First-principles data

[DFT (r2SCAN)] N2Nb3 [C2/m]: shear modulus = 74 GPa, Young's modulus = 205 GPa
[DFT (r2SCAN)] α-Ti [P63/mmc]: shear modulus = 54 GPa, Young's modulus = 140 GPa [experiment: shear modulus 46 GPa (ultrasonic pulse-echo), Young's modulus 107 GPa (in tension)]
[r2SCAN+rVV10] BaO4PRb [Pnma]: shear modulus = 33 GPa, Young's modulus = 86 GPa
[r2SCAN+D4] TaWSe4 [P-6m2]: shear modulus = 26 GPa, Young's modulus = 66 GPa
[r2SCAN+rVV10] S4Te2Zr3 [P-3m1]: shear modulus = 22 GPa, Young's modulus = 55 GPa
[r2SCAN+rVV10] LiSe3Sn2 [Immm]: shear modulus = 27 GPa, Young's modulus = 68 GPa
[r2SCAN+rVV10] CaIn [I4/mmm]: shear modulus = 25 GPa, Young's modulus = 62 GPa
[r2SCAN+U] InO4W [Cmmm]: shear modulus = 92 GPa, Young's modulus = 241 GPa